Calculated properties

orthorhombic ZnSb in Pbca / r²SCAN / ΔH$_f$ -0.07 eV atom⁻¹ [measured: formation enthalpy = -4.552 kcal/mol (298 K)]
B2 TiNi / optB86b-vdW / spin magnetic moment μ$_S$ on the titanium atom 0.00 μ_B / spin magnetic moment μ$_S$ on the nickel atom 0.00 μ_B
zircon TbVO$_4$ / vdW-DF2 / c$_{33}$ 278 GPa / c$_{44}$ 44.5 GPa / c$_{66}$ 17.5 GPa [measured: C66 = 13.1 GPa]
full-Heusler Ru$_2$TiGe / PET-MAD (a learned potential that was trained on r²SCAN), at its own relaxed structure and not DFT's / ΔH$_f$ -0.79 eV atom⁻¹
Au in Fm$\bar{3}$m, cubic / OFR2 / lattice parameter along the a axis 4.097 Å [measured: a = 4.079 Å (298 K)]
LaVO$_4$ in P2$_1$/c, monoclinic / B3LYP (remark: the highest polar mode's) / zone-center TO phonon frequency 886 1/cm
spinel ZnCo$_2$O$_4$ / optB86b-vdW / computed energy band gap 0.81 eV [measured: ZnCo2O4 (Fd-3m): band gap = 1.3 eV (film, x-ray photoemission and absorption with optical spectroscopy)]
Na6Si3OS8 in P21/c / r²SCANh / ΔH$_f$ -1.40 eV atom⁻¹